With GGA-PBEsol, we obtain for NiSn8 in P-62m (remark: without LO-TO splitting) a maximum zone-center phonon frequency (no LO-TO splitting) of 173 cm-1. With HSE12, we obtain for tetragonal CoNiAl$_{2}$ in P4/mmm, #123 (remark: without LO-TO splitting) a maximum zone-center phonon frequency (no LO-TO splitting) of 407 cm-1. Calculations on tetragonal Ti$_{3}$Fe$_{2}$Pd in P4/mmm, #123 with MACE-MPA-0 (machine-learned potential) (remark: without LO-TO splitting) yield a maximum zone-center phonon frequency (no LO-TO splitting) of 299 cm-1. With GGA-PBEsol, we obtain for tetragonal Pb$_{2}$ScTaO$_{6}$ in P4/mmm, #123 (remark: without LO-TO splitting) a maximum zone-center phonon frequency (no LO-TO splitting) of 762 cm-1. As measured, Pb2ScTaO6 (Fm-3m) has a highest zone-centre phonon of 830 cm⁻¹ (Raman scattering).